{"formula": "Ti2CoCu", "sg": "P4mm, No. 99", "xc": "PET-OMat-S (machine-learned potential)", "bulk modulus B_0 [GPa]": 137}
{"formula": "cubic perovskite cesium cadmium chloride", "xc": "DFT-LDA", "bulk modulus B_0 [GPa]": 41}
{"formula": "Al2TaSbO8", "sg": "Cm, No. 8", "xc": "PET-OMat-S (machine-learned potential)", "bulk modulus B_0 [GPa]": 173}
{"formula": "zinc-blende aluminum antimonide", "case": "lattice parameters set to GaSb values", "xc": "MACE-MPA-0+D3(BJ) (machine-learned potential)", "bulk modulus B_0 [GPa]": 64, "observed": "unstrained AlSb (F-43m): bulk modulus = 58.17 GPa"}
{"formula": "Co3Pd3In2Sb2", "sg": "Pmm2, No. 25", "xc": "PET-OMat-S (machine-learned potential)", "bulk modulus B_0 [GPa]": 109}
{"formula": "MgAl3B8", "sg": "Pmmm", "xc": "PET-MAD-S 1.6 (machine-learned potential)", "bulk modulus B_0 [GPa]": 180}
{"formula": "LaBiFe2O6", "sg": "R3, No. 146", "xc": "SevenNet-0 (machine-learned potential)", "bulk modulus B_0 [GPa]": 99}
{"formula": "SnSi3C4", "sg": "P-43m", "xc": "PET-MAD-S 1.6 (machine-learned potential)", "bulk modulus B_0 [GPa]": 191}
{"formula": "LiCr3O8", "sg": "Pnnm, No. 58", "xc": "DFT (PBEsol)", "remark": "not the ground state", "bulk modulus B_0 [GPa]": 50}
{"formula": "GaBP2", "sg": "P-4m2, No. 115", "xc": "DFT (PBE)", "bulk modulus B_0 [GPa]": 109}
{"formula": "cubic lead hafnate", "case": "initial space group: Pm-3m", "xc": "DFT (PBE)", "bulk modulus B_0 [GPa]": 166, "observed": "PbHfO3 (orthorhombic perovskite, Pbam): bulk modulus = 142 GPa"}
{"formula": "B2 RuAl", "sg": "Pm-3m", "xc": "r²SCAN+rVV10", "bulk modulus B_0 [GPa]": 229, "observed": "bulk modulus = 208 GPa"}
{"formula": "fluorite hafnium oxide", "xc": "DFT (PBEsol)", "bulk modulus B_0 [GPa]": 272, "observed": "HfO2 (PbCl2 type, Pnma): bulk modulus = 340 GPa"}
{"formula": "ordered PtSi0.25Ge0.75", "sg": "Pm, No. 6", "xc": "PET-OMat-S (machine-learned potential)", "bulk modulus B_0 [GPa]": 149}
{"formula": "CuAu-I ordered InGaAs2", "sg": "P-4m2", "xc": "DFT (PBEsol)", "bulk modulus B_0 [GPa]": 62}
{"formula": "phosphorus triiodide", "sg": "P63, No. 173", "xc": "SevenNet-l3i5+D3(BJ) (machine-learned potential)", "bulk modulus B_0 [GPa]": 10}
{"formula": "AsPO5", "sg": "Cc, No. 9", "xc": "MACE-MPA-0 (machine-learned potential)", "bulk modulus B_0 [GPa]": 31}
{"formula": "rutile-type silica", "xc": "PET-OMAD-S (machine-learned potential)", "bulk modulus B_0 [GPa]": 281, "observed": "bulk modulus = 309.9 GPa (rutile-type (stishovite), 300 K, X-ray diffraction in diamond anvil cell)"}
{"formula": "GaB3N3P", "sg": "Cm", "xc": "MACE-MPA-0+D3(BJ) (machine-learned potential)", "bulk modulus B_0 [GPa]": 83}
{"formula": "zinc silicon nitride", "sg": "R-3m, No. 166", "xc": "PBE+D3(BJ)", "bulk modulus B_0 [GPa]": 257}
{"formula": "antifluorite dicalcium germanide", "xc": "PET-OMat-S (machine-learned potential)", "bulk modulus B_0 [GPa]": 33}
{"formula": "ZnAl2O4", "sg": "Fd-3m", "case": "on the lattice of ZnGa2O4", "xc": "r2SCAN meta-GGA", "bulk modulus B_0 [GPa]": 142, "observed": "unstrained ZnAl2O4 (Fd-3m): bulk modulus = 201.7 GPa"}
{"formula": "ordered W0.5Mo0.5O3", "sg": "P21/m, No. 11", "xc": "DFT (PBEsol)", "bulk modulus B_0 [GPa]": 155}
{"formula": "TaMoC2", "sg": "C2/m", "xc": "PET-MAD-S 1.6 (machine-learned potential)", "bulk modulus B_0 [GPa]": 270}
{"formula": "MnFeGa4O8", "sg": "F-43m, No. 216", "xc": "PET-OMat-S (machine-learned potential)", "remark": "not the ground state", "bulk modulus B_0 [GPa]": 159}
{"formula": "Co3Cu5", "sg": "P2/m, No. 10", "xc": "SevenNet-0 (machine-learned potential)", "bulk modulus B_0 [GPa]": 164}
{"formula": "MgAl2S2Se2", "sg": "I41md, No. 109", "xc": "PET-OMAD-S (machine-learned potential)", "bulk modulus B_0 [GPa]": 73}
{"formula": "Ti2Nb3WN6", "sg": "P3m1, No. 156", "xc": "SevenNet-l3i5 (machine-learned potential)", "bulk modulus B_0 [GPa]": 239}
{"formula": "Li2Zn", "sg": "P6/mmm, No. 191", "xc": "DFT (PBEsol)", "bulk modulus B_0 [GPa]": 33}
{"formula": "In2AlSb3", "sg": "I-4m2, No. 119", "xc": "PBE+D3", "bulk modulus B_0 [GPa]": 45}
{"formula": "Fe2Co2Au3", "sg": "I4mm, No. 107", "xc": "PET-OMat-S (machine-learned potential)", "bulk modulus B_0 [GPa]": 149}
{"formula": "diamond cubic silicon", "case": "under an applied pressure of 1.5 GPa", "xc": "Tersoff (force field)", "bulk modulus B_0 [GPa]": 104, "observed": "Si (Fd-3m) at ambient pressure: bulk modulus = 98.8 GPa (300 K)"}